Computed values

formula  space group  case  method  result  experiment
monoclinic Ca2 Gd2 O5  C2/m  -  r2SCAN meta-GGA  site magnetic moment (max.) 6.84 Bohr magnetons; net magnetization 0.00 T; E(lowest non-FM order) − E(FM) -4 meV per magnetic atom  -
monoclinic O5 Sn3 V1  P21/c  -  r²SCAN+U+rVV10  site magnetic moment (max.) 1.49 Bohr magnetons; net magnetization 0.00 T; E(lowest non-FM order) − E(FM) -10 meV per magnetic atom  -
monoclinic Au1 Ba1 In1 O4  C2/c  -  r2SCAN meta-GGA  calculated density 7.60 g cm⁻³; energy relative to competing phases 69 meV per atom; cohesive energy (E_coh) 4.37 eV per atom  -
monoclinic Cr2 Po1 Te2  C2/c  -  r2SCAN meta-GGA  net magnetization 1.22 μ_B/atom  -
cubic H6 Hf1 Li1 Mn1  F-43m  -  r2SCAN meta-GGA  calculated density 6.58 g cm⁻³; energy relative to competing phases -78 meV per atom; cohesive energy (E_coh) 3.22 eV per atom  -
rhombohedral Al5 B1 Be19 Fe5  R3m  -  r2SCAN meta-GGA  K0 144 GPa  -
cubic Ac1 Ni1 O3  Pm-3m  -  r2SCAN meta-GGA  energy liberated on incorporation of O2 0.00 eV per molecule; first-step O2 uptake by mass 0.0 %  -
orthorhombic Bi1 O6 Rh1 Ru1  Pmn21  -  r²SCAN+rVV10  site magnetic moment (max.) 1.16 Bohr magnetons; net magnetization 0.11 T; abs((N_↑ − N_↓)/(N_↑ + N_↓)) at EF 84 %; E(lowest non-FM order) − E(FM) -72 meV per magnetic atom  -
LiB5O2N4  P-4m2  -  r2SCAN meta-GGA  net magnetization 0.00 μ_B/atom  -
rhombohedral Lu1 Mg1 O6 Sn1 Y1  R3  -  an optimally tuned hybrid (PBE-based, with a spin-orbit correction)  offset of the lowest direct gap above the band gap, calculated with the optimally tuned hybrid 0.12 eV  -
monoclinic In1 La1 N5 Sc3  Cm  -  r2SCAN meta-GGA  calculated density 5.77 g cm⁻³; energy relative to competing phases 145 meV per atom; cohesive energy (E_coh) 5.72 eV per atom  -
triclinic Ag1 O5 Ti1 V1  P-1  -  r²SCAN+rVV10  computed smallest valence-to-conduction band separation at the same k-point 1.47 eV  -
trigonal Ga1 K1 O4 Si1  P31c  -  r2SCAN meta-GGA  E_form -2.56 eV per atom  -
MgSe  I41md  -  r²SCAN+rVV10  E_form -1.01 eV per atom  MgSe (NaCl type (B1), Fm-3m): formation enthalpy = -272 kJ/mol (298 K)
cubic Mg1 Te1  Pm-3n  compare: structure  RPBE  V0 (RPBE) 44.01 Å³/atom; RPBE enthalpy of formation ΔHf at 0 K -0.839 eV per atom  Mg1 Te1 (P63mc): volume = 33.00 Å³/atom (diffraction); Mg1 Te1 (phase not stated): formation enthalpy = -50 kcal/mol (298 K)
monoclinic Ba1 O5 Sb2 Zn1  P21/c  -  r2SCAN meta-GGA  calculated density 4.75 g cm⁻³; energy relative to competing phases 88 meV per atom; cohesive energy (E_coh) 4.35 eV per atom  -